| formula | symmetry | case | theory | result | lab value |
|---|---|---|---|---|---|
| X2-Lu2SiO5 | C2/c | - | HSE06 | calculated band gap 6.25 eV | optical gap = 6.6 eV (8 K) |
| Pb2ZrO6 | Pbcn | - | HSE06 | net magnetic moment 0.00 μB per atom | - |
| Sc4ZrP5 | P63/mmc | (10-17) surface | PBEsol | surface energy 1.52 J/m² | - |
| YCu2Si2 | I4/mmm | - | PBEsol | volume 15.3 Å³ per atom | - |
| ZrZn3 | P63/mmc | - | PBEsol | net magnetic moment 0.00 μB per atom | - |
| KMg4(PO4)3 | Pnnm | - | r2SCAN | volume 12.0 Å³ per atom | - |
| rock-salt vanadium monocarbide | - | spin-orbit: if heavy | r2SCAN | logarithmic mean energy of the phonons that couple 28.1 meV; London penetration depth without defects in r2SCAN, with any correction for spin-orbit coupling 44 nm; coherence length without defects in r2SCAN, with any correction for spin-orbit coupling 18 nm; spread of the superconducting gap over the Fermi surface in r2SCAN, with any correction for spin-orbit coupling 60 %; product of λ and the phonons' mean square energy in r2SCAN, with any correction for spin-orbit coupling 1402 meV² | - |
| SrB4S7 | Pmn21 | - | r2SCAN | shear modulus 54 GPa; Young's modulus 130 GPa | - |